Simulation summary

According to PET-OMat-S (machine-learned potential), IrFe2Co2Ni [P21] (2 + 2 superlattice) has a V/N of 11.8 Å3/atom.
At the DFT (LDA) level, body-centered cubic Ti shows a V/N of 15.8 Å3/atom. Measurements on it find a volume of 17.68 Å³/atom (298 K, diffraction).
At the rev-vdW-DF2 level, GaAlSeS [P3m1] shows a V/N of 23.4 Å3/atom.
At the DFT (LDA) level, Nb3Te [Pm-3n] shows a V/N of 17.8 Å3/atom.
At the DFT-PBEsol level, Mn₄BC [Pbcm] (2 + 2 superlattice) shows a V/N of 8.4 Å3/atom.
According to hybrid DFT (HSE06), SnPbSb2O4ICl [Amm2] (1 + 1 superlattice) has a V/N of 21.3 Å3/atom.
At the DFT (r2SCAN) level, dreyerite (BiVO₄) shows a V/N of 14.4 Å3/atom. In experiments on it, the volume is 14.63 Å³/atom (diffraction).
According to DFT (r2SCAN), Th2SnPbS6 [P-1] (2 + 2 superlattice) has a V/N of 25.7 Å3/atom.